Computed values

Na3Tl5Sb (P63/mcm)
functional: r2SCAN
heat of formation: -0.14 eV/atom

rhombohedral PmErIn2Te4 (R-3m)
functional: r2SCAN
ρ: 6.35 g/cc
decomposition energy (negative if stable): 24 meV per atom
electronic DOS g(E_F): 0.02 per eV per atom

tetragonal BaAg3Sn (I4mm)
functional: r2SCAN
volume per atom: 26.1 A^3/atom

Cs3BiCl6 (Fm-3m)
functional: a fit to the RPA's screening (on r²SCAN's bands)
reciprocal screening length: 1.15 Å⁻¹

monoclinic CaAs3 (C2/m)
functional: r2SCAN
volume per atom: 23.4 A^3/atom
lab value: CaAs3 (P-1): volume 22.86 Å³/atom (diffraction)

orthorhombic Ba3Rh4 (Immm)
functional: r2SCAN
computed bandgap: 0.00 eV

LiBH3 (C2/m), window: 1500 3000
functional: PBEsol
frequency of the most intense Raman mode in the 1500–3000 cm⁻¹ range: 2262 1/cm
Raman scattering efficiency of the strongest peak in the 1500–3000 cm⁻¹ range: 763.6 10⁻⁹ per cm and steradian
total Raman scattering efficiency in the 1500–3000 cm⁻¹ range (excluding LO modes): 1041.3 10⁻⁹ per cm and steradian
Raman area ratio A_peak/A_total (strongest peak within 1500–3000 cm⁻¹ over full spectrum): 56 %
highest zone-centre vibrational wavenumber excluding the longitudinal-optical (LO) shift: 2303 1/cm

orthorhombic Rb2Cu2TiSe4 (Ibam)
functional: r²SCAN+rVV10
computed bandgap: 1.17 eV

AgNbBr6 (R-3)
functional: r²SCAN+rVV10
ρ: 5.04 g/cc
decomposition energy (negative if stable): 16 meV per atom
E_coh per atom: 3.20 eV/atom

KAg2As (P4/nmm), gap: own, wavelength: 589, thickness: 500
functional: r2SCAN
computed blueshift of the optical absorption onset from the electronic band gap: 0.07 eV
computed Kane energy E_P of the lowest direct interband transition: 7.40 eV
real refractive index (589 nm): 3.37
refractive-index anisotropy at 589 nm: 0.467

SrCaTi2O6 (Cmcm)
functional: an independent-particle absorption spectrum (r²SCAN, shifted to HSE06's gap)
refractive-index anisotropy at 589 nm: 0.028
real refractive index (589 nm): 2.32
computed blueshift of the optical absorption onset from the electronic band gap: 0.26 eV

monoclinic rubidium disilicate (C2/c)
functional: r²SCAN+rVV10
ρ: 3.34 g/cc
decomposition energy (negative if stable): 11 meV per atom
E_coh per atom: 5.59 eV/atom
lab value: Rb2Si2O5 (amorphous): density 3.275 g/cm³

AuCu3-type LaBi3
functional: r2SCAN
electrical resistivity at 300 K: 34.8 micro-ohm cm

tetragonal LiTlSe2 (I-4m2)
functional: r²SCAN+rVV10
lowest optical phonon frequency at Γ: 12 1/cm
highest Γ-point phonon frequency including LO–TO splitting: 346 1/cm

tetragonal Ti2O3F (P4/mmm), double counting: following, kelvin: 600
functional: PBEsol+DMFT at 600 K
magnetic-ion share of the DMFT DOS at the gap edge where that share is smaller (0 if gapless or if a wide band sets the gap): 0.0 %

monoclinic ordered Ba0.5Ca0.5Cl4 (C2/m)
functional: HSE06
computed minimum direct band gap: 4.23 eV